Simulation summary

With PBEsol, we obtain for fcc Ir (Fm-3m) (pressurized to 4.5 GPa) a density of states within about 0.2 eV of the Fermi level of 0.942 states/eV per atom, a mean Fermi velocity of 7.702 10⁵ m/s, a Drude plasma energy (mean over directions) of 10.52 eV and a resistivity times mean free path, ρλ (mean over directions) of 3.722 10⁻¹⁶ Ω m². Experiment gives Ir (Fm-3m) a product of resistivity and mean free path of 3.8 10⁻¹⁶ Ω m² (film, 295 K, by Fuchs' model, Fuchs-Sondheimer fit of resistivity against thickness).
Calculations on tetragonal CaSrHf2O6 (calcium strontium hafnium oxide) (P4/mmm) with SevenNet-0 (machine-learned potential) yield an elastic constant C44 of 67.72 GPa, a Poisson's ratio (Hill average) of 0.272, a longitudinal speed of sound in a polycrystal of 6.464 km/s, a transverse speed of sound in a polycrystal of 3.620 km/s and an elastic Debye temperature of 497.6 K.
Calculations on orthorhombic BaO6PbSrTi (Pmm2) (biaxially strained by +2.4% in the (001) plane) with PBE yield a calculated smallest direct gap of 1.247 eV.
With PBE, we obtain for WP (P-6m2) (-1.5% biaxial strain in the (0001) plane) a lowest optical phonon at the zone centre (negative if imaginary) of 401.9 cm⁻¹.